{"compound": "zirconium nickel stannide (ZrNiSn)", "space_group": "F-43m", "system": "at the lattice parameters of ZrPtSn", "method": "DFT-PBE", "incompressibility [GPa]": 65}
{"compound": "L12 scandium trialuminide", "method": "DFT-r2SCAN", "incompressibility [GPa]": 94, "experimental value": "bulk modulus = 91.5 GPa (L12 ordered cubic, 298 K)"}
{"compound": "CdMg6Se2Te5", "space_group": "R3m", "method": "MACE-MPA-0 (machine-learned potential)", "incompressibility [GPa]": 39}
{"compound": "Y3Sc2N5", "space_group": "R-3m", "method": "DFT-PBEsol", "incompressibility [GPa]": 181}
{"compound": "B3As2Sb", "space_group": "Imm2", "method": "PET-MAD-S 1.6 (machine-learned potential)", "incompressibility [GPa]": 123}
{"compound": "CsReS4", "space_group": "I41/amd", "method": "MACE-MPA-0 (machine-learned potential)", "incompressibility [GPa]": 13}
{"compound": "Pb2ZrTiO6", "space_group": "P4/mmm", "method": "SevenNet-l3i5 (machine-learned potential)", "incompressibility [GPa]": 163, "experimental value": "PbZr0.5Ti0.5O3 (alloy): bulk modulus = 76 GPa (ceramic, sample possibly porous)"}
{"compound": "Co3In2", "space_group": "P-3m1", "method": "SevenNet-0 (machine-learned potential)", "remark": "not the ground state", "incompressibility [GPa]": 114}
{"compound": "Ti2VPt", "space_group": "Fm-3m", "method": "DFT-r2SCAN", "incompressibility [GPa]": 163}
{"compound": "indium(III) nitride (InN)", "space_group": "P63/mmc", "method": "DFT-PBE", "incompressibility [GPa]": 149, "experimental value": "InN (wurtzite, P63mc): bulk modulus = 144 GPa (X-ray diffraction)"}
{"compound": "Heusler TiCo2Sn", "method": "SevenNet-0 (machine-learned potential)", "incompressibility [GPa]": 164}
{"compound": "ordered CdS0.5Se0.5", "space_group": "P-4m2", "method": "SevenNet-0 (machine-learned potential)", "incompressibility [GPa]": 47}
{"compound": "Sr2PbMnO6", "space_group": "P-3m1", "method": "CHGNet 0.3.0 (machine-learned potential)", "remark": "not the ground state", "incompressibility [GPa]": 52}
{"compound": "LuB6", "space_group": "Pm-3m", "method": "DFT-r2SCAN", "incompressibility [GPa]": 182}
{"compound": "wurtzite CdTe", "space_group": "P63mc", "system": "started as Cmc21", "method": "DFT (LDA)", "incompressibility [GPa]": 46, "experimental value": "CdTe (zincblende, F-43m): bulk modulus = 42 GPa"}
{"compound": "NaOH", "space_group": "Pbcm", "method": "PBEsol+D3", "incompressibility [GPa]": 44}
{"compound": "SiC", "space_group": "P3m1", "method": "DFT-PBE", "incompressibility [GPa]": 214, "experimental value": "SiC (phase not stated): bulk modulus = 227 GPa"}
{"compound": "Ga2AlSb3", "space_group": "I-4m2", "method": "DFT-PBEsol", "incompressibility [GPa]": 53}
{"compound": "SrEu3O4", "space_group": "Pm-3m", "method": "MACE-MPA-0 (machine-learned potential)", "incompressibility [GPa]": 88}
{"compound": "Mg4CaO5", "space_group": "Immm", "method": "DFT (LDA)", "incompressibility [GPa]": 160}
{"compound": "ordered Sn0.5Si0.5ZrO4", "space_group": "Cmm2", "method": "SevenNet-0+D3(BJ) (machine-learned potential)", "incompressibility [GPa]": 213}
{"compound": "NaLiS2", "space_group": "P63/mmc", "method": "PET-OMAD-S (machine-learned potential)", "incompressibility [GPa]": 32}
{"compound": "HfN", "space_group": "Fm-3m", "system": "on the lattice of TiN", "method": "DFT-PBEsol", "incompressibility [GPa]": 653, "experimental value": "unstrained HfN (rock salt, Fm-3m): bulk modulus = 306 GPa (from single-crystal elastic constants)"}
{"compound": "body-centered tetragonal zinc(II) oxide", "method": "PBE+D3(BJ)", "incompressibility [GPa]": 126, "experimental value": "ZnO (hexagonal, P63mc): bulk modulus = 143 GPa (polycrystal, 293 K)"}